DFT (PBE) gives germanium a volume of 24.8 Å³ per atom. Experimentally, Ge (Fd-3m) has a volume of 22.64 Å³/atom (298 K, diffraction).